HfZr3O8 [I-42m], -2% uniaxial strain along [110] / PET-MAD-S 1.6 (machine-learned potential) / volume 11.2 Å³ per atom
cubic CsPbBr3 [Pm-3m], at p = 4.5 GPa / revPBE+SOC / volume 37.6 Å³ per atom [lab value: CsPbBr3 (Pm-3m) at ambient pressure: volume 40.45 Å³/atom (diffraction)]